DFT results

GFN1-xTB (tight binding) predicts that ZrS$_{3}$ (P2$_{1}$/m) (+1% uniaxial strain along [100]) (remark: doubtful: it relaxed to a cell whose proportions differ from the given one's by over 8%) has a calculated band gap of 1.05 eV. In the lab, unstrained ZrS3 (P21/m) shows a band gap of 1.91 eV.
PBEsol predicts that BeZn$_{2}$S$_{3}$ (Imm2) has a heat of formation of -0.91 eV/atom.